Simulation summary

Formula; Space group; Case; Theory; Remark; Volume [Å³/atom]; measured
Nb₂ZnSe₆; P4₂/mnm; at 8 GPa; DFT-PBE; -; 21.8; -
W₂TiSi₂C₅; R3m; -; MACE-MPA-0 (machine-learned potential); -; 11.9; -
MnP-type NiSi; Pnma; -3% biaxial strain in the (010) plane; MACE-MPA-0 (machine-learned potential); -; 12.0; unstrained NiSi (Pnma): volume = 12.09 Å³/atom (diffraction)
AlGaCu₂S₄; I-4; +1.5% biaxial strain in the (001) plane; vdW-DF2; -; 21.0; -
AlBAsSb; R3m; -; rev-vdW-DF2; -; 19.7; -
BiScY₂O₆; R3; -; DFT-PBEsol; -; 14.1; -
Li4AgInSi2; R-3m; -; PET-OMat-S (machine-learned potential); -; 15.5; -
silicon carbide; P3m1; -; GFN1-xTB (tight binding); doubtful: it relaxed to a cell whose proportions differ from the given one's by over 8%; 11.8; SiC (R3m): volume = 10.36 Å³/atom (diffraction)
Ni₃FeS₈; R-3; -; DFT-PBEsol; -; 13.7; -
SnPtS4; C2/m; -1.5% biaxial strain in the (001) plane; PET-MAD-S 1.6+D3(BJ) (machine-learned potential); -; 20.5; -
LiICl₂; R-3m; at 3 GPa; PET-OMat-S+D3(BJ) (machine-learned potential); -; 25.5; -
Sn₂ZrHfS₄Se₄; P3m1; -; rev-vdW-DF2; -; 24.5; -